{"formula": "Zr4GaB", "sg": "P4/mcc", "xc": "PET-OMAD-S (machine-learned potential)", "ΔEf [eV per atom]": -0.43}
{"formula": "cubic Laves phase ZrCo2", "case": "+1% equibiaxial strain in (001)", "xc": "r2SCAN-L", "DOS within ~0.2 eV of EF [states/eV per atom]": 1.304, "strain-induced change in total energy [meV atom⁻¹]": 2.212, "mean in-plane stress σ∥ (positive = tensile) [GPa]": 2.866}
{"formula": "Pt3Al intermetallic", "sg": "Pm-3m", "case": "+1.6% biaxial (110) strain at constant perpendicular cell length", "xc": "DFT-HSE06", "DOS within ~0.2 eV of EF [states/eV per atom]": 0.517, "mean magnitude of the group velocity on the Fermi surface [10⁵ m/s]": 5.254, "strain-induced change in total energy [meV atom⁻¹]": 12.38, "mean in-plane stress σ∥ (positive = tensile) [GPa]": 8.295}
{"formula": "alpha-Fe2O3", "case": "at 10 GPa", "xc": "DFT-HSE06", "remark": "doubtful: the result may owe much to the strain of another method's geometry", "largest local magnetic moment (spin contribution) [Bohr magnetons]": 0.994, "experiment": "Fe2O3 (R-3c) at ambient pressure: ordered moment = 4.6 μB (for Fe)"}